| Crystal | Space group | Method | Atomic volume [A^3/atom] | experiment |
|---|---|---|---|---|
| Mg2HgS3 | Cmc21, No. 36 | r2SCAN+rVV10 | 23.5 | - |
| La4Te2I3 | P-3m1, No. 164 | HSE06+D3 | 34.3 | - |
| Ba2Bi3 | Immm, No. 71 | GGA-PBEsol | 37.5 | volume 38.43 Å³/atom (293 K, diffraction) |
| Mg5Ga2 | Ibam | LDA | 19.3 | volume 20.68 Å³/atom (diffraction) |
| Li5Fe7O12 | C2, No. 5 | r2SCAN+U | 9.2 | - |
| AuSbF6 | R-3, No. 148 | r²SCAN | 16.1 | - |
| Dy2NiSi2 | C2/m, No. 12 | r²SCAN | 18.7 | - |
| SnAsN3 | P21, No. 4 | r²SCAN | 15.2 | - |
| NaYMgWO6 | P21, No. 4 | r²SCAN | 11.4 | - |
| Tl3AuO6 | P-1, No. 2 | r2SCANh | 13.5 | - |
| Cu2InAlSe2S2 | P1, No. 1 | HSE | 21.6 | - |
| YCo5 | P6/mmm, No. 191 | r²SCAN | 13.8 | volume 14.06 Å³/atom (diffraction) |
| Hg2Cd2ZnTe5 | C2, No. 5 | r²SCAN | 33.9 | - |
| Tl4Bi | R-3m, No. 166 | r²SCAN | 30.7 | - |
| Li2Ag5Ga | Pbam | r²SCAN | 16.2 | - |
| PbBi2Se4 | R-3m | rev-vdW-DF2 | 29.1 | - |
| AsSe2 | C2, No. 5 | r²SCAN | 29.0 | - |
| zircon-type thulium vanadate | - | r²SCAN | 12.8 | volume 12.66 Å³/atom (diffraction) |
| Sc5WRu6 | Cmmm, No. 65 | r²SCAN | 16.0 | - |
| Sc6Se5 | C2/m | r²SCAN | 21.2 | - |
| Ac2SnTe | I41/amd | r2SCAN+rVV10 | 38.8 | - |
| Ag2CdSiS4 | I-42m, No. 121 | r²SCAN | 22.3 | - |
| SrAl4O7 | C2/c | r2SCAN0 | 12.9 | volume 13.03 Å³/atom (diffraction) |
| Co8Ge | I4/mmm, No. 139 | r²SCAN | 11.2 | - |